First-principles data

[DFT-r2SCAN] trigonal TlGa(SO4)2 (P321, No. 150): ρ = 4.44 g/cc, ΔE vs. competing phases = 51 meV/atom, cohesive energy = 4.32 eV/atom
[a calculation of effective masses (r2SCAN on HSE06's structure, without spin-orbit coupling)] ZnInPS (Pca21): ⟨mh*⟩ = 1.12 m_e, electron effective mass for density of states calculations = 0.14 m_e, minimum directional electron effective mass = 0.13 m_e, largest principal value of the conduction-band effective mass tensor = 0.16 m_e, energy separation to the next conduction band at the CBM = 0.51 eV, density of states effective mass of holes mdh = 1.43 m_e
[DFT-r2SCAN] monoclinic K2YScO4 (C2/m, No. 12): ρ = 3.86 g/cc, ΔE vs. competing phases = 20 meV/atom, cohesive energy = 5.65 eV/atom
[a symmetry test for piezoelectricity] rhombohedral ZrSnF6 (R-3, No. 148): max. harvester FoM e31,f²/ε = 0.0 GPa, dh = 0.0 pC/N, largest shear piezoelectric strain constant = 0.0 pC/N, largest squared coupling factor of the thickness-shear mode = 0.0 %
[DFT-r2SCAN] ThRu2 (Fd-3m): volume = 18.6 Å³ per atom; vs experiment: volume 18.67 Å³/atom (diffraction)
[DFT-r2SCAN] tetragonal La2HgO2Se2 (P4_2/nmc, No. 137): ρ = 7.11 g/cc, ΔE vs. competing phases = -12 meV/atom, cohesive energy = 5.24 eV/atom
[DFT-r2SCAN] Na3HoCl6 (R3): largest squared coupling factor of the longitudinal thickness mode = 0.1 %, d33,max = 2.3 pC/N, piezoelectric coefficient e33 along the direction of its maximum = 0.03 C m⁻², highest e31,f of a substrate-clamped film = 0.07 C m⁻², maximum longitudinal piezoelectric voltage coefficient = 39.3 mV m/N, max. harvester FoM e31,f²/ε = 0.1 GPa
[DFT-r2SCAN] orthorhombic NbNS (Pmmn, No. 59): magnetic moment = 0.00 μB per atom
[PET-OMAD, quasi-harmonic to first order (on a structure that the potential relaxed and DFT didn't)] 2H-LiNbS2: direction-averaged linear CTE at 300 K (MLIP) = 13.5 ppm/K, Grüneisen γ (300 K, ML potential) = 1.33, MLIP-predicted coefficient of thermal expansion αa at 300 K = 7.7 ppm/K, linear thermal expansivity parallel to b at T = 300 K (machine-learned force field) = 7.7 ppm/K, coefficient of linear thermal expansion parallel to c at 300 K (machine learning force field) = 25.1 ppm/K
[DFT-PBEsol] hexagonal CaCu5 (P6/mmm, No. 191): Allen–Dynes logarithmic average frequency = 15.5 meV, electron–phonon coupling constant times mean square phonon energy = 66 meV²
[r2SCAN+rVV10] trigonal In13N3 (P3m1, No. 156): formation energy per atom = -0.01 eV/atom
[an independent-particle absorption spectrum (r2SCAN, shifted to HSE06's gap)] Zn2MoO4(TeO3) (P21): optical anisotropy Δn (589 nm) = 0.030, RI at 589 nm = 2.05, calculated blueshift of the optical absorption onset from the electronic band gap = 0.00 eV